First-principles data

- CaF2 (Fm-3m): HSE formation energy -4.08 eV per atom [measured: formation enthalpy -4.215 eV/atom (298 K)]
- FePt4Zn (P4/mmm), (110) surface, 7.7 Å film: HSE03 computed band gap 0.00 eV
- Cu2ZnI4 (I-42m, No. 121), (101) surface, 15.9 Å slab: GGA-PBEsol computed smallest direct gap 1.976 eV [measured: Cu2ZnI4 (I-42m): band gap 3.1 eV (film, optical absorption)]
- Bi2Te3-type indium sesquitelluride (R-3m, No. 166), tin at the indium position, site fraction 1/14: HISS density of states within about 0.4 eV of the Fermi level 0.205 states/eV per atom
- CsKPdH4 (I-4m2, No. 119), (100) surface, 6.1 Å slab: HSE ionization potential 5.15 eV
- ScHf2Rh4Zn (R-3m, No. 166), (10-10) surface, 3.9 Å slab: GGA-PBEsol surface energy 2.12 J/m²
- half-Heusler TiPtGe (F-43m), Y substituting for Ti, 1 in 8: mBEEF (remark: doubtful: the moment doesn't fit the electron count, so bands are partly filled on this k-mesh) net spin moment of the cell 0.737 μB, largest spin moment on one atom 0.094 μB
- K2NiF4-type calcium orthosilicate, copper at the calcium position, site fraction 1/10: GGA-PBEsol net spin moment of the cell 1 μB, largest spin moment on one atom 0.488 μB
- SrLa7 (Immm): MS1 density of states within about 0.2 eV of the Fermi level 1.559 states/eV per atom
- ordered Ga0.5Al0.5Cl2 (P21/c, No. 14): GW (G0W0 from r²SCAN) computed widest gap near the Fermi level 6.418 eV, computed gap between filled and empty levels 6.418 eV
- TiWCu, (100)-oriented film, thickness: approx. 8 Å, indexing: ordered cell, substitution: Pt for outermost Cu: GGA-PBEsol mean distance to the nearest neighbour 2.581 Å, height between the outermost atoms 6.176 Å, distance from a replaced site to the nearest atom of the rest of the film 2.555 Å
- GeSi4C4Sn (Cm, No. 8), neutral carbon on the silicon site (4-fold site), pure-element reservoirs, 30-atom supercell: GGA-PBEsol formation energy 3.82 eV
- Sc2O (I41/amd), (101) surface, 11.9 Å film: SCAN+rVV10 work function 3.22 eV
- Co7Cu (Fm-3m, No. 225), neutral copper vacancy, 32 atoms per supercell: r²SCAN+rVV10 (remark: doubtful) net spin moment of the cell 52.1 μB
- Mn2CoAl (F-43m): WC (remark: doubtful: the moment doesn't fit the electron count, so bands are partly filled on this k-mesh) largest spin moment on one atom 3.018 μB
- W2CoPt (I4/mmm, No. 139), (100) surface, 9.4 Å slab: r²SCAN+rVV10 work function 4.67 eV